{"formula": "orthorhombic Ti₃CTe", "sg": "Pnma, no. 62", "xc": "r2SCAN+rVV10", "mass per unit volume [g/cc]": 6.23, "energy relative to competing phases [meV atom⁻¹]": 55, "cohesive energy [eV per atom]": 5.76, "electronic DOS g(EF) [per eV per atom]": 0.59}
{"formula": "orthorhombic HgCd₂Te₃", "sg": "Imm2, no. 44", "xc": "DFT (r2SCAN)", "mass per unit volume [g/cc]": 6.32, "energy relative to competing phases [meV atom⁻¹]": 4}
{"formula": "hexagonal Ag₃AlP₂", "sg": "P6₃/mmc, no. 194", "xc": "r2SCAN+rVV10", "mass per unit volume [g/cc]": 6.34, "energy relative to competing phases [meV atom⁻¹]": 359, "cohesive energy [eV per atom]": 3.29, "electronic DOS g(EF) [per eV per atom]": 0.33}
{"formula": "orthorhombic magnesium metasilicate", "sg": "Fddd, no. 70", "xc": "SCAN", "volume per atom [Å^3/atom]": 9.3, "lab value": "MgSiO3 (Pbca): volume 10.41 Å³/atom (diffraction)"}